DFT results

With LAK, we obtain for SnSiO4 (space group Pc) (remark: doubtful) a directional harmonic mean hole mass ⟨1/mh*⟩⁻¹ of 2.710 m₀.

Calculations on a neutral Ba self-interstitial (Ba_i) in Ba3Sc2O7 (space group I4/mmm) (24 atoms per supercell) with r²SCAN yield a near-Fermi-level density of states (DOS, window half-width ≈ 0.4 eV) of 0.794 states/eV per atom.

Calculations on neutral Pd on the Te site (Pd_Te) (site 3 of 3) in Pt3PdTe8 (space group C2/m) (relative to the pure elements, supercell of 36 atoms) with PET-OMAD-S (machine-learned potential) (remark: doubtful: it relaxed to a cell whose proportions differ from the given one's by over 8%) yield a formation energy E_f of 1.01 eV.

Calculations on neutral Sn on the Mg site (Sn_Mg) (site 1 of 2) in Mg2PbSnSe4 (space group Pmm2) (32 atoms per supercell) with PBE0-1/3 yield a computed largest spacing between adjacent energy levels near the Fermi level of 1.669 eV and a computed energy gap between occupied and unoccupied states of 1.669 eV.

Calculations on Lu substituting for Sb (site 1 of 2) in GeSb2Te4 (space group R3m) (1 in 8) with r2SCAN+rVV10 yield a computed largest spacing between adjacent energy levels near the Fermi level of 0.333 eV and a computed energy gap between occupied and unoccupied states of 0.333 eV.

Calculations on Ti4CrN5 (space group I4/mmm) with GGA-PBEsol (remark: not the ground state) yield a net spin moment of 0.22 μB/atom.

Calculations on the (11-20) facet of RuRh3Co2 (space group P3m1) (6.6 Å thick film) with GGA-PBEsol yield a WF of 4.61 eV.

Calculations on Mn4Ga4Al3In (space group Imm2) with PBEsol+DMFT yield a largest persistent d-electron local moment in the paramagnet of 1.335 μ_B, a largest instantaneous d-electron local moment of 2.296 μ_B and a mass enhancement factor of 2.995.

Experimentally, ZnGeP2 (I-42d) has a band gap of 2.0 eV (single crystal, absorption edge and electroreflectance). Calculations on chalcopyrite zinc germanium phosphide (space group I-42d) with r²SCAN yield a computed band gap of 1.43 eV.

With r2SCAN+D3(BJ), we obtain for an ultrathin sheet of As2O3 (arsenic trioxide) (space group C2) (1 layer thick) an electron effective mass m* of 2.11 m₀.

With r2SCANh, we obtain for a neutral Sc monovacancy (V_Sc) (site 2 of 4) in YScN2 (space group R3m) (48 atoms per supercell) (remark: doubtful) a M_tot per cell of 1 μ_B.

With HSE, we obtain for FeCo5Ga4 (space group P4/mmm) (remark: doubtful: it includes the strain energy of another functional's geometry) an E_form of -0.20 eV per atom.

Calculations on Ni5Si2 (space group Cccm) with GGA-PBEsol yield a computed band gap of 0.00 eV.

Calculations on Ga at the Al position (Ga_Al) (next to 8 Al and 6 Cr) in CrAl2 (space group Cmcm) (1 out of 32) with r²SCAN yield an energy of substitution of 0.26 eV.

With revPBE0, we obtain for In at the Tl position (In_Tl) in Tl2ZrBr6 (space group R-3) (1 out of 8) a computed largest spacing between adjacent energy levels near the Fermi level of 3.905 eV and a computed energy gap between occupied and unoccupied states of 3.905 eV.

Calculations on neutral Na on the Sr site (Na_Sr) in NaSr2Ta3O9 (space group P-3m1) (30 atoms per supercell) with BEEF-vdW yield a near-Fermi-level density of states (DOS, window half-width ≈ 0.4 eV) of 0.179 states/eV per atom.

Calculations on the (110) facet of Ta3Mn (space group P4/mmm) (4.4 Å thick film) with HSE yield a WF of 4.59 eV.

Calculations on La3Bi2S (space group P-3m1) with HSE (remark: doubtful: it includes the strain energy of another functional's geometry) yield an E_form of -1.61 eV per atom.

With r²SCAN, we obtain for a neutral Cu monovacancy (V_Cu) in Ti2Rh9Cu (space group P4/mmm) (relative to the pure elements, supercell of 48 atoms) a formation energy E_f of 1.52 eV.

With HSE, we obtain for Ge3Si (space group I-42d) an atomic volume of 22.1 Å^3/atom.

With HSE, we obtain for the (11-20) facet of Na4AgI5 (space group R-3m) (4.5 Å thick film) a ⟨dNN⟩ of 2.967 Å, a film thickness (nucleus to nucleus) of 2.838 Å and a shortest interatomic distance of 2.858 Å.

Calculations on GdMnSb2O8 (space group P2) with HSE (remark: doubtful) yield a computed band gap of 2.05 eV.

Calculations on a neutral Rb monovacancy (V_Rb) (site 2 of 2) in Rb4KH5 (space group R-3m) (relative to the pure elements, supercell of 40 atoms) with mBEEF (remark: doubtful: it includes the strain energy of another functional's geometry) yield a formation energy E_f of 3.17 eV.

Calculations on the (11-20) facet of SnGe4S2Se3 (space group R3m) (3.9 Å thick film) with LDA yield an electron affinity of 4.13 eV.